DFT results

HSE06 gives TiSiC2 [P3m1] (+0.8% biaxial strain in the (11-20) plane) a calculated energy gap of 1.7 eV.
LDA predicts that a 2D slab of MoReS4 has a density of electronic states g(E) within roughly 0.2 eV on either side of the Fermi level of 0.482 states/eV per atom.
PBE gives a 2D slab of MoTe2 (-0.8% equibiaxial in-plane strain) a work function Φ of 4.4 eV.
PBEsol gives Na4FeO3 [Cc] (spins alternating (001) planes) a volume per atom of 15 Å³ per atom. In experiments on Na4FeO3 (Cc), the volume is 14.99 Å³/atom (diffraction).
r²SCAN predicts that trigonal CoGe [P-3m1, #164] has a net magnetic moment μ of 0.8 Bohr magnetons per atom.
PBEsol predicts that orthorhombic PbNi3S4 [Pmmm, #47] (remark: without LO-TO splitting) has a highest Γ-point phonon frequency of 423 cm^-1.
PBEsol predicts that CuMnO2 [P-1] (at 10 GPa) has a net magnetic moment μ of 0.0 Bohr magnetons per atom.
Stillinger-Weber (force field) predicts that tetragonal ordered HgSe0.5Te0.5 [P-4m2, #115] has a volume per atom of 31 Å³ per atom.
PBEsol predicts that a 2D slab of HfS2 (remark: without LO-TO splitting) has a highest Γ-point phonon frequency of 324 cm^-1.
r²SCAN predicts that CoNi3SiGe3 [Pm] (+6.75% shear strain between [100] and [010]) has a density of electronic states g(E) within roughly 0.2 eV on either side of the Fermi level of 0.290 states/eV per atom, a total energy per atom referenced to zero strain of 23.29 meV per atom and a shear stress component of 8.578 GPa.
PET-OMAD-S (machine-learned potential) predicts that In7P5As2 [C2] (C2 order with 48% unlike pairs) has a Debye temperature (elastic) of 272.0 K.
GFN1-xTB (tight binding) gives rhombohedral SnCSi6 [R3m, #160] ((0001) biaxial strain, ε = +0.5%) a volume per atom of 20 Å³ per atom.
LDA gives tetragonal MnFe [P4/mmm, #123] ((100) biaxial strain, ε = -4.5%) (remark: doubtful) a volume per atom of 9 Å³ per atom.
HSE06@PBE gives rhombohedral ordered Ge1.5Sn1.5N4 [R-3m, #166] ((11-20) biaxial strain, ε = +2%) a calculated energy gap of 1.3 eV.
PET-MAD-S 1.6+D3(BJ) (machine-learned potential) predicts that monoclinic ZrCl4 [P2/c, #13] ((010) biaxial strain, ε = +1.2%) has a total energy per atom referenced to zero strain of 0.715 meV per atom and an average in-plane stress (tensile positive) of 0.339 GPa.
PW91 gives cubic TaRu3 [Pm-3m, #221] a compression modulus of 287 GPa.
MACE-MPA-0+D3(BJ) (machine-learned potential) gives HfZrS3Se [P3m1] (+3.6% biaxial strain in the (0001) plane, other dimensions held) (remark: without LO-TO splitting) a highest Γ-point phonon frequency of 300 cm^-1.
MACE-MPA-0 (machine-learned potential) gives rhombohedral AuCuO2 [R-3m, #166] a volume per atom of 15 Å³ per atom.
PET-OMat-S (machine-learned potential) gives monoclinic RuCo3 [C2/m, #12] a polycrystalline shear modulus in the Voigt-Reuss-Hill approximation of 99.25 GPa, a Young's modulus (Voigt–Reuss–Hill average) of 242.0 GPa, a ν (Hill average) of 0.219, an aggregate compressional wave velocity VP of 5.274 km/s, a shear sound speed (polycrystalline) of 3.164 km/s and a Debye temperature (elastic) of 459.9 K.
MACE-MPA-0 (machine-learned potential) predicts that monoclinic IrCo2RuSi4 [Pm, #6] has a heat of formation of -0.6 eV atom⁻¹.
PET-MAD-S 1.6 (machine-learned potential) predicts that monoclinic In4PAs2Sb [Pm, #6] has a volume per atom of 29 Å³ per atom.
r²SCAN predicts that trigonal InGa5N6 [P3m1, #156] has a heat of formation of -0.5 eV atom⁻¹.
LDA gives tetragonal ZrCuSi2 [P4/nmm, #129] ((001) biaxial strain, ε = -2%) a volume per atom of 15 Å³ per atom.
SevenNet-0 (machine-learned potential) gives tetragonal CaCuSe2 [P4/mmm, #123] a C44 of 10.09 GPa, a ν (Hill average) of 0.407, an aggregate compressional wave velocity VP of 3.654 km/s, a shear sound speed (polycrystalline) of 1.444 km/s and a Debye temperature (elastic) of 170.8 K.